{"formula": "AlGa2InSb4", "sg": "#160", "case": "neutral In self-interstitial, 32-atom cell, μi = μi(pure element)", "xc": "PBE+D3", "remark": "doubtful: it includes the strain energy of another functional's geometry", "formation energy [eV]": 1.9}
{"formula": "alpha-SnSe", "sg": "Pnma", "case": "sheet, 3 layers", "xc": "LDA", "theoretical band gap Eg [eV]": 0.7, "experiment": "SnSe (alpha phase monolayer, staggered black-phosphorus type, Pnma): band gap 2.12 eV (monolayer, film, 4.2 K, scanning tunneling spectroscopy)"}
{"formula": "Zr2TiN3", "sg": "P2/m", "case": "Hf substituting for Zr (site 3 of 3), 1 in 8", "xc": "PBE", "N(E) within ~0.4 eV of EF [states/eV per atom]": 0.392}
{"formula": "Si4TaTi", "case": "slab cut parallel to the (110) plane, ≈8-Å-thick layer with the outermost Si substituted by Ge, indices in the ordered crystal's lattice basis", "xc": "LDA", "N(E) within ~0.2 eV of EF [states/eV per atom]": 0.546}